Relaxed structures from a DFT study of Ru on Mg's site in MgF2 (P42/mnm)

They can include metastable forms and reference structures, such as a clean host or a free molecule. Learned potentials proposed many of the starting structures, and made any amorphous part.

A periodic cell (F52Mg25Ru, charge +3, atomic moments summing to 1 μB), relaxed in r2SCAN:
78
Lattice="9.2388 0 -3.0447 0 4.6194 -9.1341 4.6194 9.2388 0" pbc="T T T"
F 8.353 5.495 -10.731
Mg 6.806 7.035 -10.652
F 10.191 8.272 -10.667
F 10.162 12.933 -10.669
F 8.389 10.069 -10.629
Mg 11.44 11.457 -10.56
F 6.043 6.008 -9.163
F 10.622 5.989 -9.188
F 7.867 7.763 -9.164
F 12.462 12.486 -9.18
Mg 4.643 4.615 -9.141
F 1.337 5.939 -9.137
F 3.199 7.821 -9.143
Mg 9.281 9.139 -9.112
Mg 4.592 9.273 -9.147
F 10.623 10.592 -9.056
F 6.005 10.691 -9.142
F 7.824 12.461 -9.146
Ru 4.618 13.854 -9.132
Mg 9.236 4.614 -8.957
F 3.686 5.534 -7.65
F 5.525 8.343 -7.659
F 12.968 10.193 -7.664
F 5.506 12.975 -7.687
F 5.525 3.705 -7.605
Mg 6.919 6.932 -7.607
F 10.167 8.277 -7.579
F 8.37 10.064 -7.614
F 3.688 10.184 -7.639
Mg 7.06 11.442 -7.629
Mg 11.542 11.556 -7.582
F 8.293 5.503 -7.545
Mg 2.426 7.005 -7.538
F 3.184 3.242 -6.134
Mg 4.591 4.643 -6.11
F 6 6.032 -6.094
F 10.617 5.969 -6.141
F 7.861 7.818 -6.083
Mg 9.268 9.208 -6.067
Mg 4.644 9.271 -6.144
F 6.015 10.682 -6.145
F 7.845 3.17 -6.032
Mg 9.216 4.579 -6.032
F 3.243 7.88 -6.036
F 10.674 10.609 -6.043
Mg 2.317 2.295 -4.595
F 5.49 3.787 -4.563
F 3.692 5.573 -4.599
Mg 11.434 6.845 -4.64
Mg 2.31 6.926 -4.566
Mg 6.941 6.919 -4.57
F 5.568 8.348 -4.632
F 8.334 10.146 -4.573
Mg 6.8 2.409 -4.548
F 0.892 3.658 -4.513
F 10.172 3.667 -4.537
F 8.335 5.507 -4.517
F 10.174 8.317 -4.527
F 12.972 10.115 -4.49
Mg 4.625 9.236 -3.22
F 3.237 3.257 -3.121
Mg 4.579 4.712 -3.066
F 1.399 1.365 -2.997
F 6.034 1.39 -3.031
F 7.855 3.16 -3.035
Mg 9.269 4.578 -3.029
F 10.661 6.031 -3.033
F 5.991 6.089 -3.013
F 7.817 7.844 -3.014
F 3.239 7.862 -2.989
F 12.521 7.91 -3.038
Mg 9.216 9.237 -3.036
Mg 2.419 2.394 -1.616
F 3.697 0.918 -1.508
F 5.471 3.782 -1.548
F 3.669 5.578 -1.509
Mg 7.053 6.816 -1.525
F 5.504 8.356 -1.444

A periodic cell (F52Mg25Ru, charge -3, atomic moments summing to 1.1 μB), relaxed in r2SCAN with forces of up to 0.23 eV/Å left:
78
Lattice="9.2388 0 -3.0447 0 4.6194 -9.1341 4.6194 9.2388 0" pbc="T T T"
Ru 9.125 4.849 -11.915
Mg 7.429 6.537 -10.845
F 10.251 8.325 -10.659
F 8.403 10.122 -10.686
F 10.09 12.872 -10.666
Mg 11.576 11.574 -10.632
F 6.42 5.671 -9.414
Mg 9.246 4.675 -9.277
F 1.589 6.16 -9.161
F 7.867 7.785 -9.196
F 3.104 8.114 -9.25
Mg 9.274 9.149 -9.173
Mg 4.693 9.254 -9.155
F 6.096 10.656 -9.18
F 7.951 12.403 -9.184
Mg 4.624 4.756 -9.093
F 10.654 10.6 -9.135
F 12.458 12.41 -9.072
F 10.682 6.109 -9.046
F 4.662 6.561 -8.21
Mg 6.726 6.837 -7.803
F 8.371 10.074 -7.674
F 12.982 10.127 -7.669
F 5.543 3.744 -7.632
F 8.336 5.563 -7.625
Mg 2.516 6.845 -7.633
F 10.221 8.348 -7.598
F 5.749 8.576 -7.609
F 3.752 10.161 -7.606
Mg 7.061 11.514 -7.62
Mg 11.552 11.531 -7.611
F 3.26 4.993 -7.398
F 5.662 12.631 -7.206
Mg 9.237 4.653 -6.159
F 7.855 7.795 -6.15
F 7.78 3.317 -6.149
Mg 4.605 4.561 -6.084
F 6.03 5.972 -6.078
F 10.683 6.027 -6.087
F 3.338 7.818 -6.092
Mg 9.217 9.215 -6.104
Mg 4.698 9.264 -6.11
F 10.543 10.69 -6.141
F 3.444 2.97 -5.998
F 6.166 10.515 -6.004
F 12.846 10.269 -5
F 10.137 3.707 -4.666
Mg 2.337 2.301 -4.568
Mg 6.936 2.331 -4.601
F 5.563 3.729 -4.582
F 8.406 5.555 -4.6
Mg 2.371 6.933 -4.561
Mg 6.985 6.913 -4.623
Mg 11.602 6.938 -4.572
F 5.569 8.291 -4.596
F 10.178 8.315 -4.617
F 0.961 3.726 -4.544
F 3.753 5.507 -4.541
F 8.331 10.061 -4.535
F 1.463 1.41 -3.067
F 5.961 1.45 -3.14
F 3.272 3.236 -3.077
F 7.802 3.35 -3.14
Mg 9.315 4.572 -3.073
F 6.122 5.971 -3.098
F 10.674 5.981 -3.071
F 3.266 7.82 -3.074
F 7.931 7.793 -3.11
Mg 4.692 9.219 -3.057
Mg 4.724 4.589 -3.02
F 12.349 7.803 -3.033
Mg 9.304 9.22 -3.041
F 5.659 8.262 -1.736
F 3.741 0.93 -1.562
Mg 2.357 2.367 -1.556
F 3.801 5.598 -1.573
Mg 7.005 6.928 -1.555
F 5.539 3.7 -1.504

A periodic cell (F52Mg25Ru, charge +3, net moment 1 μB), relaxed in HSE06 with forces of up to 0.34 eV/Å left:
78
Lattice="9.2388 0 -3.0447 0 4.6194 -9.1341 4.6194 9.2388 0" pbc="T T T"
Ru 9.237 4.617 -12.173
F 8.368 5.484 -10.789
F 10.198 8.257 -10.672
F 10.165 12.933 -10.672
Mg 6.778 7.063 -10.648
F 8.406 10.048 -10.621
Mg 11.427 11.447 -10.548
F 6.049 6.008 -9.171
F 10.615 5.978 -9.202
F 7.873 7.746 -9.171
F 7.829 12.454 -9.153
F 12.468 12.495 -9.191
Mg 4.651 4.615 -9.141
F 1.308 5.916 -9.14
F 3.195 7.821 -9.149
Mg 9.295 9.114 -9.105
Mg 4.588 9.283 -9.149
F 6.016 10.693 -9.145
F 10.627 10.585 -9.049
Mg 9.238 4.612 -8.92
F 3.681 5.533 -7.662
F 5.521 8.35 -7.674
F 12.972 10.206 -7.679
F 5.495 12.984 -7.748
F 5.524 3.706 -7.606
Mg 6.917 6.934 -7.597
F 10.177 8.269 -7.572
F 8.387 10.045 -7.617
F 3.689 10.194 -7.644
Mg 7.096 11.418 -7.634
Mg 11.534 11.558 -7.574
F 8.288 5.495 -7.536
Mg 2.446 7.013 -7.533
Mg 4.656 9.274 -6.158
F 6.019 10.694 -6.159
F 3.177 3.249 -6.146
Mg 4.592 4.657 -6.116
F 5.996 6.038 -6.096
F 10.616 5.964 -6.144
F 7.864 7.813 -6.082
Mg 9.268 9.194 -6.061
F 7.841 3.157 -6.018
Mg 9.203 4.577 -6.019
F 3.244 7.886 -6.033
F 10.683 10.602 -6.03
Mg 2.325 2.293 -4.603
F 5.473 3.806 -4.561
F 3.683 5.582 -4.605
Mg 11.413 6.837 -4.644
Mg 2.31 6.926 -4.566
Mg 6.943 6.917 -4.58
F 5.572 8.355 -4.642
F 8.335 10.145 -4.571
Mg 6.763 2.433 -4.543
F 0.888 3.645 -4.498
F 10.171 3.657 -4.533
F 8.339 5.501 -4.503
F 10.179 8.318 -4.516
F 8.365 0.867 -4.429
Mg 4.622 9.239 -3.258
F 3.233 3.265 -3.129
Mg 4.565 4.737 -3.072
F 1.391 1.355 -2.986
F 6.03 1.397 -3.024
F 7.843 3.159 -3.032
Mg 9.272 4.568 -3.028
F 10.665 6.03 -3.028
F 5.986 6.106 -3.006
F 7.81 7.843 -3.006
F 3.245 7.873 -2.974
F 12.551 7.934 -3.038
Mg 9.209 9.236 -3.036
Mg 2.433 2.405 -1.629
F 5.454 3.803 -1.556
F 3.695 0.918 -1.506
F 3.662 5.594 -1.505
Mg 7.082 6.787 -1.529
F 5.491 8.368 -1.388

A periodic cell (F52Mg25Ru, charge +2, net moment 2 μB), relaxed in HSE06 with forces of up to 0.20 eV/Å left:
78
Lattice="9.2388 0 -3.0447 0 4.6194 -9.1341 4.6194 9.2388 0" pbc="T T T"
F 8.358 5.495 -10.7
Mg 6.844 7.007 -10.652
F 10.181 8.29 -10.669
F 10.163 12.939 -10.667
F 8.374 10.096 -10.636
Mg 11.464 11.474 -10.57
F 6.042 6.012 -9.157
F 10.631 6.005 -9.174
F 7.859 7.784 -9.156
F 12.457 12.473 -9.163
Mg 4.642 4.618 -9.137
F 1.332 5.944 -9.138
F 3.195 7.819 -9.143
Mg 9.267 9.165 -9.114
Mg 4.604 9.26 -9.143
F 10.627 10.603 -9.075
F 6.006 10.685 -9.142
F 7.822 12.47 -9.146
Mg 9.239 4.615 -9.001
F 0.884 3.739 -7.657
F 5.525 3.707 -7.608
F 3.691 5.538 -7.644
F 8.306 5.509 -7.57
Mg 6.923 6.933 -7.601
F 5.523 8.343 -7.649
F 10.163 8.293 -7.589
F 8.359 10.095 -7.616
F 3.696 10.178 -7.635
F 12.965 10.183 -7.648
Mg 7.027 11.476 -7.626
Mg 11.541 11.554 -7.585
Mg 2.405 6.996 -7.543
F 3.193 3.243 -6.126
Mg 4.606 4.643 -6.104
F 6.008 6.031 -6.093
F 10.622 5.982 -6.13
F 7.855 7.826 -6.085
Mg 9.257 9.214 -6.074
Mg 4.646 9.265 -6.128
F 10.669 10.614 -6.052
F 6.019 10.678 -6.132
F 7.844 3.18 -6.046
Mg 9.216 4.592 -6.05
F 3.241 7.876 -6.048
Mg 2.322 2.303 -4.593
Mg 6.836 2.382 -4.552
F 5.503 3.763 -4.562
F 3.699 5.564 -4.589
Mg 2.312 6.929 -4.567
Mg 6.939 6.925 -4.577
Mg 11.458 6.861 -4.635
F 5.557 8.349 -4.607
F 8.338 10.15 -4.57
F 0.898 3.675 -4.529
F 10.167 3.679 -4.543
F 8.34 5.515 -4.529
F 10.173 8.32 -4.534
F 12.978 10.12 -4.52
Mg 4.624 9.242 -3.177
F 3.236 3.255 -3.103
Mg 4.596 4.693 -3.064
F 1.406 1.384 -3.015
F 6.042 1.387 -3.032
F 7.857 3.172 -3.036
Mg 9.259 4.597 -3.035
F 10.668 6.039 -3.035
F 6.004 6.074 -3.022
F 7.822 7.845 -3.021
F 3.231 7.853 -3.004
F 12.531 7.913 -3.04
Mg 9.22 9.239 -3.041
Mg 2.399 2.383 -1.608
F 3.7 0.919 -1.511
F 5.488 3.761 -1.542
F 3.682 5.567 -1.509
Mg 7.019 6.851 -1.526
F 5.505 8.361 -1.479
Ru 4.625 9.237 -0.003

A periodic cell (F52Mg25Ru, charge +1, net moment 1 μB), relaxed in HSE06:
78
Lattice="9.2388 0 -3.0447 0 4.6194 -9.1341 4.6194 9.2388 0" pbc="T T T"
Mg 6.892 6.971 -10.654
F 10.171 8.314 -10.662
F 10.158 12.945 -10.66
F 8.339 5.525 -10.644
F 8.356 10.124 -10.646
Mg 11.512 11.514 -10.615
F 10.643 6.017 -9.151
Ru 0.008 4.622 -9.135
Mg 4.636 4.623 -9.136
Mg 9.245 4.62 -9.06
F 1.402 6.012 -9.138
F 6.033 6.022 -9.144
F 3.217 7.834 -9.14
F 7.852 7.819 -9.144
Mg 9.26 9.204 -9.125
Mg 4.618 9.253 -9.141
F 10.639 10.625 -9.108
F 6.017 10.668 -9.139
F 7.832 12.47 -9.14
F 12.461 12.466 -9.145
F 0.914 3.716 -7.599
F 5.531 3.712 -7.612
F 3.708 5.536 -7.626
F 8.325 5.523 -7.59
Mg 6.932 6.934 -7.607
Mg 2.363 6.966 -7.578
F 5.533 8.341 -7.632
F 10.162 8.315 -7.602
F 8.351 10.126 -7.616
F 3.709 10.164 -7.624
F 12.962 10.166 -7.634
Mg 6.986 11.513 -7.617
Mg 11.549 11.555 -7.601
F 3.217 3.23 -6.106
F 7.844 3.207 -6.072
Mg 4.62 4.634 -6.097
Mg 9.234 4.61 -6.068
F 6.021 6.027 -6.092
F 10.637 6.006 -6.108
F 7.852 7.836 -6.088
F 3.236 7.858 -6.072
Mg 9.253 9.23 -6.083
Mg 4.639 9.254 -6.112
F 10.656 10.633 -6.074
F 6.029 10.656 -6.108
Mg 2.324 2.309 -4.579
Mg 6.887 2.351 -4.563
F 5.522 3.737 -4.564
F 10.164 3.7 -4.556
F 3.711 5.548 -4.578
Mg 2.317 6.932 -4.568
Mg 6.942 6.929 -4.573
Mg 11.51 6.898 -4.601
F 5.548 8.34 -4.59
F 10.165 8.327 -4.554
F 12.959 10.148 -4.581
F 8.342 10.152 -4.568
F 0.911 3.697 -4.546
F 8.34 5.523 -4.548
F 3.235 3.238 -3.072
Mg 4.613 4.659 -3.055
Mg 4.629 9.243 -3.12
F 1.412 1.397 -3.035
F 6.042 1.393 -3.04
F 7.856 3.195 -3.041
Mg 9.255 4.61 -3.04
F 6.021 6.044 -3.036
F 10.656 6.029 -3.041
F 3.23 7.846 -3.029
F 7.84 7.841 -3.036
F 12.472 7.852 -3.042
Mg 9.238 9.24 -3.044
Mg 2.361 2.349 -1.565
F 3.715 0.918 -1.52
F 5.517 3.738 -1.534
F 3.702 5.549 -1.518
Mg 6.982 6.891 -1.526
F 5.534 8.338 -1.536

A periodic cell (F52Mg25Ru), relaxed in HSE06 with forces of up to 0.25 eV/Å left:
78
Lattice="9.2388 0 -3.0447 0 4.6194 -9.1341 4.6194 9.2388 0" pbc="T T T"
Mg 6.909 6.944 -10.654
F 8.336 10.133 -10.652
F 8.301 5.556 -10.573
F 10.155 8.327 -10.65
Mg 11.527 11.528 -10.639
F 10.143 12.944 -10.649
Mg 4.616 4.625 -9.134
Mg 9.239 4.619 -9.105
F 6.005 6.033 -9.13
F 10.645 6.024 -9.131
F 1.462 6.077 -9.136
F 7.829 7.845 -9.13
F 3.236 7.855 -9.135
Mg 9.241 9.224 -9.13
Mg 4.623 9.255 -9.134
F 6.027 10.644 -9.135
F 10.633 10.63 -9.121
F 7.843 12.456 -9.134
F 12.452 12.455 -9.13
Ru 4.624 13.848 -9.133
F 5.528 3.714 -7.615
F 3.715 5.533 -7.606
F 8.326 5.53 -7.599
Mg 2.334 6.948 -7.598
Mg 6.926 6.931 -7.61
F 5.532 8.337 -7.614
F 10.15 8.324 -7.607
F 3.709 10.148 -7.607
F 8.335 10.137 -7.613
F 12.952 10.154 -7.624
Mg 6.952 11.535 -7.612
Mg 11.545 11.55 -7.609
F 0.941 3.683 -7.525
F 3.237 3.209 -6.086
F 7.825 3.228 -6.09
Mg 4.622 4.621 -6.091
Mg 9.233 4.614 -6.084
F 6.021 6.021 -6.089
F 10.634 6.011 -6.099
F 3.228 7.847 -6.079
F 7.842 7.836 -6.09
Mg 4.629 9.244 -6.095
Mg 9.241 9.236 -6.087
F 6.038 10.629 -6.088
F 10.626 10.649 -6.092
F 12.923 10.175 -4.651
Mg 2.317 2.307 -4.569
Mg 6.91 2.323 -4.567
F 0.911 3.704 -4.554
F 5.527 3.72 -4.565
F 10.154 3.709 -4.571
F 3.713 5.534 -4.571
F 8.331 5.521 -4.564
Mg 2.312 6.929 -4.567
Mg 6.937 6.926 -4.568
Mg 11.529 6.909 -4.581
F 5.537 8.328 -4.579
F 10.148 8.325 -4.572
F 8.335 10.143 -4.563
F 3.23 3.228 -3.057
Mg 4.624 9.239 -3.073
F 1.411 1.403 -3.048
F 6.02 1.401 -3.044
F 7.837 3.213 -3.043
Mg 4.621 4.634 -3.049
Mg 9.239 4.603 -3.044
F 6.034 6.013 -3.049
F 10.626 6.003 -3.043
F 3.217 7.834 -3.047
F 7.858 7.824 -3.049
F 12.399 7.781 -3.043
Mg 9.247 9.233 -3.044
F 5.563 8.302 -1.607
F 3.719 0.914 -1.529
Mg 2.336 2.329 -1.539
F 5.526 3.724 -1.526
F 3.707 5.53 -1.528
Mg 6.954 6.913 -1.524

A periodic cell (F52Mg25Ru, charge -1, net moment 3 μB), relaxed in HSE06:
78
Lattice="9.2388 0 -3.0447 0 4.6194 -9.1341 4.6194 9.2388 0" pbc="T T T"
Mg 6.896 6.95 -10.638
F 10.151 8.325 -10.633
F 8.342 10.124 -10.649
Mg 11.512 11.515 -10.629
F 10.134 12.944 -10.626
F 8.211 5.636 -10.328
Ru 0.007 4.622 -9.135
Mg 4.597 4.645 -9.132
Mg 9.238 4.623 -9.094
F 10.664 6.046 -9.111
F 5.929 6.089 -9.1
F 1.59 6.172 -9.14
F 3.28 7.91 -9.137
F 7.78 7.913 -9.103
Mg 9.236 9.22 -9.126
Mg 4.643 9.288 -9.136
F 10.622 10.618 -9.115
F 6.045 10.655 -9.138
F 12.434 12.442 -9.111
F 7.851 12.46 -9.134
F 12.958 10.158 -7.661
F 5.526 3.728 -7.635
F 3.72 5.535 -7.579
F 8.334 5.554 -7.567
Mg 6.925 6.935 -7.613
Mg 2.354 6.967 -7.592
F 10.145 8.326 -7.603
F 5.537 8.351 -7.611
F 8.338 10.14 -7.62
F 3.721 10.155 -7.597
Mg 6.967 11.54 -7.597
Mg 11.545 11.55 -7.607
F 1.028 3.607 -7.279
F 3.315 3.167 -6.057
F 7.772 3.296 -6.115
Mg 4.642 4.614 -6.091
Mg 9.229 4.612 -6.081
F 6.03 6.021 -6.089
F 10.637 6.002 -6.103
F 7.843 7.843 -6.091
F 3.236 7.862 -6.077
Mg 9.231 9.249 -6.089
Mg 4.645 9.251 -6.099
F 6.102 10.567 -6.065
F 10.558 10.696 -6.123
F 12.845 10.256 -4.901
Mg 2.328 2.313 -4.573
Mg 6.906 2.323 -4.583
F 5.536 3.723 -4.56
F 10.153 3.708 -4.583
F 3.728 5.537 -4.577
F 8.336 5.513 -4.57
Mg 2.317 6.932 -4.568
Mg 6.948 6.928 -4.567
Mg 11.52 6.896 -4.588
F 5.539 8.31 -4.613
F 10.153 8.329 -4.602
F 0.915 3.705 -4.519
F 8.347 10.135 -4.545
F 1.439 1.422 -3.069
F 3.251 3.245 -3.065
Mg 4.637 4.644 -3.054
F 6.094 5.95 -3.077
F 3.209 7.817 -3.069
F 7.944 7.774 -3.08
Mg 4.635 9.24 -3.086
F 6.022 1.403 -3.046
F 7.829 3.208 -3.042
Mg 9.23 4.575 -3.044
F 10.593 5.953 -3.043
F 12.284 7.691 -3.04
Mg 9.277 9.218 -3.048
F 5.662 8.227 -1.852
F 3.74 0.92 -1.555
Mg 2.361 2.348 -1.551
F 5.531 3.739 -1.531
F 3.723 5.538 -1.547
Mg 6.977 6.913 -1.542

A periodic cell (F52Mg25Ru, charge -2), relaxed in HSE06 with forces of up to 0.17 eV/Å left:
78
Lattice="9.2388 0 -3.0447 0 4.6194 -9.1341 4.6194 9.2388 0" pbc="T T T"
Ru 9.167 4.783 -11.992
Mg 7.476 6.535 -10.878
F 10.163 8.348 -10.657
F 8.367 10.142 -10.671
Mg 11.555 11.525 -10.628
F 10.103 12.902 -10.64
F 7.124 5.352 -9.424
Mg 9.058 4.707 -9.214
F 1.519 6.124 -9.169
F 7.879 7.777 -9.229
F 6.052 10.65 -9.159
F 7.875 12.442 -9.15
Mg 4.614 4.698 -9.126
F 10.58 6.096 -9.069
F 3.163 7.937 -9.131
Mg 4.728 9.136 -9.145
Mg 9.215 9.204 -9.143
F 10.619 10.611 -9.121
F 12.557 12.259 -9.092
F 5.224 6.462 -8.742
Mg 6.861 6.831 -7.776
F 5.549 3.738 -7.63
Mg 2.293 6.905 -7.593
F 10.173 8.353 -7.607
F 3.717 10.109 -7.634
F 8.319 10.131 -7.634
F 12.931 10.097 -7.591
Mg 11.544 11.526 -7.611
Mg 6.929 11.567 -7.627
F 3.472 5.334 -7.488
F 8.43 5.615 -7.457
F 5.699 8.509 -7.537
F 0.973 3.707 -7.439
F 3.302 3.127 -6.068
F 7.837 3.229 -6.12
Mg 4.605 4.61 -6.092
Mg 9.293 4.611 -6.095
F 6.005 6.007 -6.111
F 10.712 6.008 -6.053
F 3.261 7.812 -6.098
F 7.846 7.827 -6.133
Mg 9.209 9.224 -6.102
Mg 4.64 9.265 -6.092
F 6.023 10.671 -6.063
F 10.596 10.657 -6.109
F 12.915 10.207 -4.673
Mg 2.306 2.335 -4.577
Mg 6.918 2.326 -4.594
F 0.925 3.744 -4.583
F 5.531 3.707 -4.601
F 10.182 3.717 -4.591
F 8.374 5.53 -4.594
Mg 2.321 6.922 -4.554
Mg 6.957 6.927 -4.631
Mg 11.612 6.931 -4.554
F 5.558 8.338 -4.599
F 10.178 8.33 -4.608
F 8.321 10.121 -4.562
F 3.728 5.518 -4.548
F 6.025 1.397 -3.091
F 1.402 1.452 -3.065
F 3.248 3.234 -3.069
F 7.852 3.286 -3.144
Mg 9.27 4.625 -3.068
F 6.104 5.964 -3.122
F 10.651 6.009 -3.054
F 3.232 7.839 -3.057
F 7.937 7.775 -3.119
Mg 9.281 9.213 -3.056
Mg 4.694 4.603 -3.025
F 12.358 7.817 -2.993
Mg 4.658 9.234 -3.025
F 5.657 8.221 -1.797
F 3.695 0.878 -1.594
F 5.58 3.711 -1.566
Mg 6.979 6.911 -1.562
Mg 2.37 2.338 -1.541
F 3.772 5.537 -1.521

A periodic cell (F52Mg25Ru, charge +4), relaxed in HSE06 with forces of up to 0.23 eV/Å left:
78
Lattice="9.2388 0 -3.0447 0 4.6194 -9.1341 4.6194 9.2388 0" pbc="T T T"
F 8.372 5.481 -10.801
F 10.211 8.24 -10.676
F 10.179 12.935 -10.679
Mg 6.754 7.088 -10.649
F 8.422 10.035 -10.612
Mg 11.382 11.41 -10.519
F 6.044 6.018 -9.177
F 10.613 5.979 -9.229
F 7.877 7.727 -9.18
F 3.197 7.827 -9.151
Mg 4.587 9.301 -9.154
F 7.829 12.461 -9.158
F 12.466 12.502 -9.213
Ru 0.006 4.618 -9.132
Mg 4.659 4.617 -9.143
F 1.272 5.884 -9.135
Mg 9.298 9.087 -9.095
F 6.01 10.718 -9.147
F 10.614 10.571 -9.016
Mg 9.238 4.616 -8.891
F 3.661 5.535 -7.678
F 5.521 8.36 -7.686
F 3.681 10.217 -7.657
F 12.982 10.222 -7.691
F 5.493 12.989 -7.749
F 5.528 3.712 -7.607
Mg 6.918 6.939 -7.6
F 10.18 8.255 -7.561
F 8.386 10.019 -7.616
Mg 7.124 11.401 -7.64
Mg 11.536 11.559 -7.562
F 8.273 5.485 -7.52
Mg 2.495 7.056 -7.505
F 3.178 3.253 -6.161
F 10.605 5.94 -6.173
Mg 4.667 9.298 -6.17
F 6.02 10.713 -6.174
Mg 4.583 4.661 -6.121
F 5.985 6.052 -6.103
F 7.876 7.805 -6.076
Mg 9.279 9.195 -6.058
F 7.845 3.142 -6.004
Mg 9.196 4.558 -6.008
F 3.257 7.918 -6.006
F 10.685 10.604 -6.017
Mg 11.368 6.799 -4.675
F 5.589 8.372 -4.658
Mg 2.327 2.297 -4.615
F 5.479 3.837 -4.562
F 3.684 5.601 -4.618
Mg 2.313 6.929 -4.567
Mg 6.944 6.918 -4.578
F 8.335 10.144 -4.571
Mg 6.742 2.453 -4.538
F 0.881 3.635 -4.488
F 10.18 3.641 -4.52
F 8.341 5.497 -4.493
F 10.2 8.32 -4.502
F 8.375 0.858 -4.417
Mg 4.624 9.242 -3.288
F 3.25 3.287 -3.165
Mg 4.564 4.772 -3.084
F 1.397 1.355 -2.963
F 6.034 1.395 -3.019
F 7.852 3.141 -3.03
Mg 9.274 4.558 -3.023
F 10.665 6.031 -3.028
F 5.985 6.131 -2.998
F 7.817 7.841 -3.001
F 12.591 7.975 -3.046
Mg 9.204 9.239 -3.035
F 3.249 7.879 -2.949
Mg 2.482 2.451 -1.662
F 5.439 3.826 -1.566
F 3.686 0.925 -1.5
F 3.654 5.619 -1.502
Mg 7.106 6.774 -1.528
F 5.487 8.384 -1.378

A periodic cell (F52Mg25Ru, charge +4, net moment 4 μB), relaxed in HSE06 with forces of up to 0.31 eV/Å left:
78
Lattice="9.2388 0 -3.0447 0 4.6194 -9.1341 4.6194 9.2388 0" pbc="T T T"
F 8.369 5.489 -10.795
Mg 6.786 7.066 -10.687
F 10.206 8.269 -10.662
F 10.169 12.943 -10.672
F 8.409 10.058 -10.625
Mg 11.416 11.454 -10.546
F 6.052 6.01 -9.194
F 10.611 5.986 -9.192
F 7.878 7.753 -9.194
Mg 4.569 9.28 -9.159
F 12.466 12.511 -9.184
Ru 0.002 4.619 -9.129
Mg 4.642 4.613 -9.149
F 1.324 5.924 -9.136
F 3.204 7.81 -9.141
Mg 9.3 9.132 -9.113
F 6.004 10.677 -9.133
F 7.832 12.447 -9.12
F 10.621 10.606 -9.029
Mg 9.227 4.631 -8.922
Mg 6.904 6.951 -7.695
F 3.676 10.194 -7.65
F 12.973 10.2 -7.665
F 5.486 12.988 -7.746
F 5.549 3.75 -7.586
F 3.699 5.541 -7.641
F 5.522 8.339 -7.644
F 10.156 8.265 -7.559
F 8.362 10.017 -7.598
Mg 7.065 11.398 -7.627
Mg 11.562 11.584 -7.582
F 8.272 5.538 -7.503
Mg 2.438 7.013 -7.529
F 10.624 5.967 -6.15
Mg 4.609 9.3 -6.157
F 3.16 3.21 -6.14
Mg 4.525 4.595 -6.116
F 6.007 6.053 -6.095
F 7.856 7.804 -6.083
Mg 9.336 9.262 -6.062
F 5.996 10.677 -6.149
F 7.867 3.18 -6.029
Mg 9.254 4.558 -6.021
F 3.239 7.891 -6.027
F 10.702 10.647 -6.038
F 5.591 8.318 -4.675
Mg 2.3 2.274 -4.596
Mg 6.797 2.46 -4.551
F 5.5 3.841 -4.58
F 3.707 5.593 -4.619
Mg 11.425 6.844 -4.649
Mg 2.312 6.929 -4.566
F 8.314 10.108 -4.592
F 0.889 3.658 -4.513
F 10.187 3.663 -4.528
F 8.341 5.518 -4.534
Mg 6.961 6.908 -4.484
F 10.164 8.317 -4.537
F 8.377 0.869 -4.433
Mg 4.635 9.227 -3.258
F 6.031 1.411 -3.058
F 3.242 3.252 -3.149
Mg 4.563 4.726 -3.065
F 1.397 1.346 -2.994
F 7.859 3.18 -3.047
Mg 9.294 4.577 -3.02
F 10.659 6.047 -3.037
F 5.986 6.105 -2.984
F 7.81 7.848 -2.984
F 3.252 7.872 -2.986
F 12.539 7.933 -3.043
Mg 9.221 9.245 -3.03
Mg 2.447 2.404 -1.632
F 5.455 3.799 -1.554
F 3.694 0.915 -1.507
F 3.658 5.589 -1.516
Mg 7.079 6.79 -1.491
F 5.493 8.368 -1.383

A periodic cell (F52Mg25Ru, charge -4, net moment 2 μB), relaxed in HSE06 with forces of up to 0.19 eV/Å left:
78
Lattice="9.2388 0 -3.0447 0 4.6194 -9.1341 4.6194 9.2388 0" pbc="T T T"
F 8.261 9.948 -10.929
Mg 6.892 6.911 -10.665
Mg 11.549 11.588 -10.659
F 10.102 12.968 -10.623
F 8.248 5.643 -10.47
F 10.203 8.477 -10.361
Ru 1.699 4.506 -9.155
Mg 9.197 4.63 -9.221
Mg 4.322 4.721 -9.119
F 10.643 6.008 -9.094
F 5.944 6.052 -9.101
F 3.202 7.93 -9.118
F 7.735 7.939 -9.109
Mg 4.614 9.251 -9.122
Mg 9.082 9.494 -9.122
F 6.074 10.497 -9.149
F 10.784 10.602 -9.102
F 8.475 11.437 -9.117
F 12.362 12.526 -9.079
Mg 2.208 6.893 -7.675
Mg 11.509 6.996 -7.65
Mg 7.009 11.596 -7.683
F 5.477 3.761 -7.596
F 8.321 5.579 -7.642
Mg 6.889 6.934 -7.616
F 5.5 8.322 -7.563
F 10.087 8.376 -7.605
F 3.741 10.175 -7.597
F 12.97 10.197 -7.596
Mg 11.511 11.591 -7.608
F 8.136 9.95 -7.362
F 3.92 5.87 -7.342
F 5.374 12.62 -7.329
Mg 9.218 4.688 -6.154
F 7.776 3.304 -6.123
Mg 4.614 4.643 -6.069
F 10.604 6.107 -6.135
F 12.364 7.875 -6.137
Mg 4.604 9.262 -6.061
F 10.557 10.671 -6.131
F 3.247 3.21 -6.036
F 6.117 5.951 -6.036
F 7.857 7.742 -6.039
F 3.181 7.928 -6.039
Mg 9.229 9.176 -6.04
F 6.05 10.563 -6
F 10.304 3.863 -4.84
F 12.882 10.234 -4.813
Mg 2.293 2.313 -4.565
Mg 6.936 2.288 -4.598
F 0.868 3.727 -4.587
F 5.488 3.672 -4.585
F 8.377 5.475 -4.576
F 5.516 8.275 -4.59
F 10.137 8.295 -4.562
F 3.712 5.571 -4.534
Mg 6.958 6.86 -4.516
Mg 11.573 6.925 -4.549
F 8.347 10.127 -4.546
F 6.087 1.342 -3.12
F 1.423 1.375 -3.079
F 10.076 2.394 -3.053
F 7.694 3.245 -3.095
F 3.198 3.267 -3.117
Mg 9.386 4.314 -3.058
F 6.067 5.89 -3.1
F 7.902 7.809 -3.093
Mg 4.618 4.598 -3.048
F 10.646 5.908 -3.041
F 12.33 7.775 -3.046
Mg 4.611 9.216 -3.002
Mg 9.284 9.232 -3.028
F 3.963 1.232 -1.756
F 5.418 7.979 -1.842
F 3.713 5.518 -1.551
F 5.474 3.675 -1.524
Mg 7.063 6.933 -1.459
Mg 2.253 2.229 -1.444
